SrMg2Ag2Sn2 in R-3m, (10-10) surface, 4.1 Å film
functional: r2SCAN meta-GGA
E_surf: 0.85 J/m2

orthorhombic Ga4PAs2Sb in #38, neutral Sb-site vacancy (VSb), 32-site supercell
functional: HSE06 hybrid DFT
remark: doubtful: the result may have an error that comes from the set-up or the analysis
maximum local spin moment: 0.038 μB

tetragonal Ag4Si (001) surface in #114, film 8.6 angstroms in thickness
functional: DFT-LDA
E_vac − E_F: 4.43 eV

trigonal Ti2ScBa3O9 in #164, neutral Ba-site vacancy (VBa) (site 1 of 2), 30-atom simulation cell, with respect to the elemental phases
functional: HSE06 hybrid DFT
remark: doubtful: it includes the strain energy of another functional's geometry
E_form: 8.61 eV

Ag2CdGeS4 in Pmn21
functional: LC-ωPBE
computed band gap E_g: 6.81 eV
expt.: Ag2CdGeS4 (Pna21): optical gap 2.32 eV (at an unstated temperature, by diffuse reflectance spectroscopy)

tetragonal SnVNb14 in #123, Ta-on-Nb substitution (Ta(Nb)) (site 3 of 5), substitution level 1/28
functional: r2SCAN meta-GGA
density of states within about 0.4 eV of the Fermi energy: 1.106 states/eV per atom

tetragonal AlZn4Sc5 (110) surface in #123, film 9.3 angstroms in thickness
functional: r2SCAN meta-GGA
mean nearest-neighbour distance: 2.843 Å
film thickness measured between the outermost atomic centers: 7.332 Å
separation of the closest pair of atoms: 2.809 Å

orthorhombic Pt6MnMg5 (001) surface in #71, film 18.7 angstroms in thickness
functional: DFT (PBEsol)
E_surf: 1.61 J/m2

NbSn4S8Se2 in P-3m1, Bi substituting for Se, 1 in 6
functional: HSE06+D3(BJ)
remark: doubtful: the cells may differ in a second way, such as a distortion that only some of them made, so their differences needn't come from the stated change
substitution energy E_sub: 1.35 eV

C54 Al2Ru (010) surface, film 10.0 angstroms in thickness
functional: HSE03
remark: doubtful: it includes the strain energy of another functional's geometry
E_surf: 2.66 J/m2

La4Bi3Te in I4/mmm
functional: DFT (PBEsol)
E_form: -1.22 eV atom⁻¹

RbIO3 in Pmn21, F substituting for O (2-fold site), 1 in 24
functional: DFT (PBEsol)
total spin magnetic moment of the cell: 1 μB
maximum local spin moment: 0.138 μB

trigonal PtSnS4 in #164, As-on-S substitution (AsS) (site 1 of 4), substitution level 1/24
functional: PET-OMat-S+D3(BJ) (machine-learned potential)
substitution energy E_sub: 1.66 eV

Cs3MnH5 in I4/mcm, Rb substituting for Cs (8-fold site), 1 in 12
functional: B3PW91
computed largest energy gap near the Fermi level: 3.640 eV
computed E_LUMO − E_HOMO: 3.640 eV
total spin magnetic moment of the cell: 20 μB
maximum local spin moment: 4.383 μB

monoclinic Al6NiCu2Co3 in #6
functional: MACE-MPA-0 (machine-learned potential)
bulk modulus B_0: 164 GPa

Ta2WN3 in P-6m2
functional: r2SCAN meta-GGA
unit-cell parameter a: 2.917 Å
c-axis length: 8.610 Å

monoclinic barium tellurate (BaTeO4) in #14, (001) surface plane, film 6.8 angstroms in thickness
functional: MGGAC
E_vac − E_VBM: 5.75 eV

tetragonal Au8AgCuBa4Sb6 in #121
functional: DFT (PBEsol)
mixing enthalpy with respect to P-4m2 Ba2AgAu4Sb3 and P-4m2 Ba2CuAu4Sb3: -2.624 meV atom⁻¹

tetragonal Ag4Pd5Mg (101) surface in #123, film 6.2 angstroms in thickness
functional: HISS
E_vac − E_F: 4.36 eV

trigonal Co2RhLa6 (10-10) surface in #162, film 12.1 angstroms in thickness
functional: r²SCAN+rVV10
E_vac − E_F: 2.83 eV

monoclinic AlIn2ScO6 in #12, Mn-on-Sc substitution (MnSc), substitution level 1/4
functional: EV93
total spin magnetic moment of the cell: 3.999 μB
maximum local spin moment: 3.652 μB

D022 VAl3 in I4/mmm, Ag substituting for Al (site 1 of 2), 1 in 27
functional: PET-MAD-S 1.6 (machine-learned potential)
substitution energy E_sub: 1.42 eV

BaPd2Au in R-3m, (10-10) surface, 6.7 Å film
functional: optB88-vdW
density of states within about 0.2 eV of the Fermi energy: 0.418 states/eV per atom

W3IrPtAl3 in P3
functional: HSE06 hybrid DFT
computed band gap E_g: 0.00 eV

Hf4RhCu in P4/mmm, (110) surface, 9.0 Å film
functional: r2SCAN meta-GGA
E_surf: 1.95 J/m2

tetragonal Ga2CuAuLa in #129
functional: r²SCAN+rVV10
E_form: -0.61 eV atom⁻¹

monoclinic ZnMg3Si4N8 in #5
functional: r2SCAN meta-GGA
E_form: -1.29 eV atom⁻¹

SrLaGa2 in P21/m, (010) surface, 8.7 Å film
functional: r²SCAN+SOC
density of states within about 0.2 eV of the Fermi energy: 0.917 states/eV per atom

cubic AgPd3 (111) surface in #221, film 9.0 angstroms in thickness
functional: HSE06 hybrid DFT
remark: doubtful: it includes the strain energy of another functional's geometry
E_surf: 1.16 J/m2

tetragonal Ir2HfY in #123, Na-on-Hf substitution (NaHf), substitution level 1/8
functional: r2SCAN meta-GGA
density of states within about 0.4 eV of the Fermi energy: 0.405 states/eV per atom

tetragonal Ir2NbTiY (100) surface in #119, film 8.6 angstroms in thickness
functional: DFT (PBEsol)
E_vac − E_F: 4.09 eV

Y4ZnN3 in P63/mmc
functional: BEEF-vdW
density of states within about 0.4 eV of the Fermi energy: 0.436 states/eV per atom